Within DFT-r2SCAN, Mo3N4 (Pbcm) is found to have a formation energy of -0.52 eV per atom.
Within r2SCAN+U, iron(III) titanate (Cmcm) is found to have an energy lowering from the most stable collinear to a spiral spin structure of 0.0 meV per magnetic atom, a twist rate of the spin spiral of 0 ° per nm and an angle away from parallel or antiparallel alignment for the spiral's nearest rotating spins of 0.00 degrees.
IrScSbTe5 (R3m) was studied in r2SCAN+rVV10, where its V/N equals 28.2 Å3/atom.
Within DFT-r2SCAN, YGa4N5 (Pca21) is found to have a magnetic moment per atom of 0.00 μB/atom.
SnPdFeGeS4 (P1) was studied in r2SCAN+rVV10, where its V/N equals 20.3 Å3/atom.
TiGeMoS4 (P-1) was studied in r2SCAN+rVV10, where its formation energy equals -0.92 eV per atom.
Within r2SCANh, diindium triselenide (R3m) is found to have a calculated smallest direct gap of 1.64 eV, a calculated electronic band gap Eg with SOC included of 1.46 eV, a mass density of 5.50 g cm⁻³ and an energy relative to competing phases of 7 meV/atom. Measurements on it find a band gap of 1.25 eV (alpha (3R), rhombohedral layered, 300 K, scanning tunnelling spectroscopy). Measurements on In2Se3 (phase not stated) find a density of 5.67 g/cm³ (300 K).
WMg2Se5 (P-6m2) was studied in r2SCAN+rVV10, where its mass density equals 6.09 g cm⁻³, its energy relative to competing phases equals 285 meV/atom, its cohesive energy per atom equals 3.88 eV per atom and its N(EF) equals 0.40 per eV per atom.